{"compound": "monoclinic Al₄InGaP₄As₂", "space_group": "Cm, no. 8", "system": "+4.5% uniaxial strain along [001]", "method": "HLE17", "hole mass (harmonic mean over directions) [m_e]": 0.286}
{"compound": "wolframite-type nickel molybdate", "system": "-3% biaxial strain in the (001) plane", "observed": "unstrained NiMoO4 (P2/c): band gap 1.7 eV (polycrystal, 295 K, optical reflectance edge)", "method": "evGW0@r²SCAN", "calculated band gap [eV]": 2.8}